| compound | symmetry | case | functional | remark | result | measured |
|---|---|---|---|---|---|---|
| Be | P6_3/mmc, no. 194 | [0001] axis strained uniaxially by +1.2% | DFT (PBEsol) | doubtful | basal-plane resistivity due to electron-phonon scattering at 300 K 3.271 uOhm cm; e-ph coupling constant 0.161 | unstrained Be (P63/mmc): resistivity = 3.21 μΩ cm (in the basal plane, 293 K, critical evaluation of published data), electron–phonon coupling constant = 0.23 (by McMillan's formula, from Tc and Debye temperature, mu* = 0.1) |
| CaSn | Cmcm, no. 63 | - | DFT (PBEsol) | - | density of states N(E) averaged over approximately EF ± 0.2 eV 0.502 states/eV per atom; average band velocity magnitude at EF 4.210 10⁵ m/s; direction-averaged ωp 3.075 eV; direction-averaged ρλ 25.77 10⁻¹⁶ Ω m² | - |
| YScB4 | Pmmm | - | DFT (PBEsol) | - | V/N 10.9 Å^3/atom | - |
| zinc-blende HgSe | F-43m, no. 216 | - | DFT (PBEsol) | - | Poisson's ratio from the Hill-averaged bulk and shear moduli 0.374; polycrystalline P-wave velocity 2.968 km/s; isotropic aggregate VS 1.332 km/s; Debye temperature from elastic constants 145.6 K | Poisson's ratio = 0.361 (isotropic average of measured elastic constants), Debye temperature = 151 K (zincblende, from elastic constants, low-temperature limit) |